Calculated properties

Calculations on Sr2Sn3Ge (space group Imm2) with DFT-r2SCAN yield a volume of 32 Å³ per atom. Calculations on LaNiAl9 (space group P63/mmc) with DFT-r2SCAN yield a mean Bader basin volume (La) of 23.7 Å³, a mean Bader basin volume (Ni) of 29.5 Å³ and a mean Bader basin volume (Al) of 15.6 Å³. Calculations on Nb3Fe8Al (space group R3m) with DFT-r2SCAN yield a plasma frequency of 2.58 eV, a rms Fermi velocity of 2.18 ×10⁵ m/s, a resistivity times mean free path of 17.6 ×10⁻¹⁶ Ω m², a lowest plasma frequency of 2.41 eV, a highest plasma frequency of 2.67 eV and a resistivity times mean free path along best axis of 16.1 ×10⁻¹⁶ Ω m². With DFT-r2SCAN, we obtain for SrPt5P2 (space group Immm) an interband ε2 (0.5 eV) of 61, an interband ε2 (0.75 eV) of 41, an interband ε2 (1 eV) of 30, an interband ε2 (1.25 eV) of 21, an interband ε2 (1.5 eV) of 16 and an interband ε2 (2 eV) of 14. With DFT-r2SCAN, we obtain for Ni4RhZn5 (space group P4/mmm) a states at the Fermi level per eV per atom of its element (Ni 3d) of 0.52, a states at the Fermi level per eV per atom of its element (Rh 4d) of 0.31 and a states at the Fermi level per eV per atom of its element (Zn 3d) of 0.011. Calculations on YbWN3 (space group C2/c) with DFT-r2SCAN yield a formation energy of -1.0 eV per atom. With DFT-r2SCAN, we obtain for BaIn2Ga2 (space group I4/mmm) a reflectance (450 nm) of 66 %, a reflectance (550 nm) of 60 %, a reflectance (633 nm) of 58 % and a reflectance (650 nm) of 58 %. Calculations on NdRu2Si2 (space group I4/mmm) with DFT-r2SCAN yield a volume of 17 Å³ per atom. Measurements on NdRu2Si2 (I4/mmm) find a volume of 17.00 Å³/atom (diffraction). Calculations on Mg2Rh2B (space group Cmmm) with DFT-r2SCAN (remark: elastically unstable) yield an elastic constant (C11) of 241 GPa, an elastic constant (C12) of 70.9 GPa, an elastic constant (C13) of 55.2 GPa, an elastic constant (C22) of 195 GPa, an elastic constant (C23) of 72.1 GPa and an elastic constant (C33) of 287 GPa. Calculations on IrPt2Zn5 (space group I4/mmm) with DFT-r2SCAN yield a states at Fermi level with spin-orbit coupling of 0.31 per eV per atom and a cohesive energy with spin-orbit coupling of 3.35 eV/atom. Calculations on CsLiPbS2 (space group C2/m) with DFT-HSE06 yield a computed band gap of 2.6 eV. With DFT-r2SCAN, we obtain for Pd5TlP (space group P4/mmm) a unscreened plasma energy of free electrons of 3.27 eV, a least unscreened plasma energy over polarisations of 3.02 eV, a plasmonic quality −ε1/ε2 at 633 nm of 0.24, a sunlight absorbed by an opaque piece of 38 %, a daylight through a 10 nm film of 20 % and a width of hyperbolic range of 0.00 eV. Calculations on Ir2GaB (space group Cmcm) with DFT-r2SCAN yield a volume of 12 Å³ per atom. With DFT-r2SCAN, we obtain for Na2MgTeS4 (space group Imma) a formation energy of -1.0 eV per atom. Calculations on Ba2BiCoO6 (space group I4/mmm) with r2SCAN+U yield a mean electron effective mass of 0.51 electron masses. With DFT-r2SCAN, we obtain for Cu2MnS3 (space group Fdd2) a plasma frequency of 3.68 eV, a rms Fermi velocity of 4.55 ×10⁵ m/s, a resistivity times mean free path of 17.5 ×10⁻¹⁶ Ω m², a lowest plasma frequency of 3.59 eV, a highest plasma frequency of 3.75 eV and a resistivity times mean free path along best axis of 17.2 ×10⁻¹⁶ Ω m². With r2SCAN+rVV10, we obtain for AgTe5 (space group Cmcm) (remark: metallic, and in good metals electrons carry most of the heat) an electronic thermal conductivity by Wiedemann Franz at 300 K (PBEsol) of 22 W/(m K), a bulk over shear modulus of 3.95, a longitudinal sound speed of 3.14 km/s, a transverse sound speed of 1.37 km/s, a mean sound speed of 1.54 km/s, a Debye temperature of 149 K and a minimum lattice thermal conductivity of 0.34 W/(m K). With r2SCAN+rVV10, we obtain for Cs2InAlSe4 (space group C2) a volume of 35 Å³ per atom. With DFT-r2SCAN, we obtain for La2Ru2Ga3 (space group P-1) a states at the Fermi level of 0.48 per eV per atom. Calculations on Sn4PSe3 (space group P2/c) with r2SCAN+rVV10 yield a volume of 25 Å³ per atom. With r2SCAN+rVV10, we obtain for Fr4OsO4 (space group I4/m) an energy above hull of 0.0 meV/atom, a density of 8.29 g/cm³ and a formation energy with spin-orbit coupling of -1.397 eV/atom. With r2SCAN+rVV10, we obtain for FrYMnSe3 (space group Cmcm) a distance to the next valence band of its spin of 0.00 eV. Calculations on MgAgAl (space group Imma) with DFT-r2SCAN yield a bulk modulus of 82 GPa. With DFT-r2SCAN, we obtain for ScHfZr (space group I4mm) a mean Bader charge (Sc) of 1.04 e, a mean Bader charge (Hf) of -0.81 e and a mean Bader charge (Zr) of -0.24 e. With DFT-r2SCAN, we obtain for BaNiRhP2 (space group I-4m2) a quadrupole coupling size (Ni) of 7.55 MHz, a highest NQR line (Ni) of 3.77 MHz, a field gradient Vzz (Rh) of 2.14 ×10²¹ V/m², a field gradient's asymmetry (Rh) of 0.00, a field gradient Vzz (P) of -0.38 ×10²¹ V/m² and a field gradient's asymmetry (P) of 0.40. Calculations on NaTlSrF6 (space group P-31c) with DFT-r2SCAN yield a hole mass (in the ab plane) of 17 m_e and a hole mass (along c) of 11 m_e. With DFT-r2SCAN, we obtain for Y5Mo2C7 (space group Cmmm) a mean Bader basin volume (Y) of 14.3 Å³, a mean Bader basin volume (Mo) of 17.3 Å³ and a mean Bader basin volume (C) of 14.0 Å³. Calculations on InIBr (space group C2) with r2SCAN+rVV10 shifted to the HSE06 gap yield a refractive index at 589 nm (along b) of 2.23, a refractive index at 589 nm (at 3° from a) of 2.26 and a refractive index at 589 nm (nearly perpendicular to the ab plane) of 2.26. With DFT-r2SCAN, we obtain for Y3Fe7B2 (space group P63/mmc) a net magnetic moment of 1.1 μB per atom. With DFT-HSE06, we obtain for Ba2Mn2F11 (space group P32) a computed band gap of 2.8 eV. With DFT-r2SCAN, we obtain for YCu4Al8 (space group I4/mmm) a field gradient Vzz (Cu) of -2.08 ×10²¹ V/m², a field gradient's asymmetry (Cu) of 0.61, a quadrupole coupling size (Cu) of 11.1 MHz and a highest NQR line (Cu) of 5.87 MHz. Calculations on V4Rh3Ir (space group Pmc21) with DFT-r2SCAN yield a states at the Fermi level per eV per atom of its element (V 3d) of 0.60, a states at the Fermi level per eV per atom of its element (Rh 4d) of 0.16 and a states at the Fermi level per eV per atom of its element (Ir 5d) of 0.13.